Computed values

hexagonal ordered Cd0.5Zn0.5O (P-6m2) | MACE-MPA-0 (machine-learned potential) | volume per atom 14 Å³ per atom
orthorhombic Mo3ReS8 (Pmm2), (010) in-plane biaxial strain of +0.8% | r2SCAN+D3(BJ) | volume per atom 18 Å³ per atom
rhombohedral AlNi2SbTi2 (R3m), (0001) in-plane biaxial strain of -1.6% | PET-OMat-S (machine-learned potential) | volume per atom 16 Å³ per atom
hexagonal AsIn (P6_3/mmc) | LDA | volume per atom 22 Å³ per atom [measured: AsIn (F-43m): volume = 27.79 Å³/atom (diffraction)]
tetragonal In2Te5 (I4/m) | PBEsol | volume per atom 33 Å³ per atom [measured: In2Te5 (C2/c): volume = 35.19 Å³/atom (diffraction)]
rock-salt AgCl (Fm-3m), (111) in-plane biaxial strain of +0.8% | PBE | volume per atom 22 Å³ per atom [measured: unstrained AgCl (Fm-3m): volume = 21.33 Å³/atom (diffraction)]
trigonal ordered In1.5Al1.5NSb2 (P3m1) | PBEsol | volume per atom 25 Å³ per atom
tetragonal CdO2Sn (P4mm) | r2SCAN+D3(BJ) | volume per atom 17 Å³ per atom
purple plague (Al2Au), uniaxially strained by +1.5% along [001] | PET-OMat-S (machine-learned potential) | volume per atom 18 Å³ per atom [measured: unstrained Al2Au (Fm-3m): volume = 18.00 Å³/atom (diffraction)]
kappa-Fe3AlC (Pm-3m) | PBE | volume per atom 11 Å³ per atom
monoclinic NbO8Ti3 (C2/m), (001) in-plane biaxial strain of +2.4% | PET-MAD-S 1.6 (machine-learned potential) | volume per atom 11 Å³ per atom
rhombohedral AgBrClNa (R3m) | rSCAN | volume per atom 23 Å³ per atom
MnP-type PdSi (Pnma) | PET-MAD-S 1.6 (machine-learned potential) | volume per atom 15 Å³ per atom [measured: volume = 14.65 Å³/atom (diffraction)]
tetragonal HgPb3S5Sn (I4mm) | PBEsol | volume per atom 24 Å³ per atom
orthorhombic ordered Mg0.25Zn0.75O (Pmm2), (001) in-plane biaxial strain of -3% | PBEsol | volume per atom 12 Å³ per atom
trigonal AsIn3N2 (P3m1) | PET-MAD-S 1.6 (machine-learned potential) | volume per atom 19 Å³ per atom
trigonal ordered ZnS0.5Te0.5 (P3m1) | r2SCAN | volume per atom 24 Å³ per atom
rhombohedral AsB2Sb (R3m), uniaxially strained by +1% along [0001] | optB88-vdW | volume per atom 16 Å³ per atom
TiTaGe4 (F222), +0.5% biaxial strain in the (100) plane | PBE | volume per atom 16 Å³ per atom
rhombohedral Cs2FI (R-3m), pressure: 3 GPa | MACE-MPA-0 (machine-learned potential) | volume per atom 35 Å³ per atom
cubic ordered Mg0.25Zn0.75S (Pm-3m), pressure: 7.5 GPa | LDA | volume per atom 15 Å³ per atom
rhombohedral LaAlO3 (R-3c) | PET-MAD-S 1.6 (machine-learned potential) | volume per atom 11 Å³ per atom [measured: volume = 10.85 Å³/atom (diffraction)]
tetragonal Ta2Zr (I4/mmm), uniaxially strained by +1.5% along [001] | PET-MAD-S 1.6 (machine-learned potential) | volume per atom 20 Å³ per atom
trigonal Cd3Se2Te (P-3m1) | PET-OMat-S (machine-learned potential) | volume per atom 25 Å³ per atom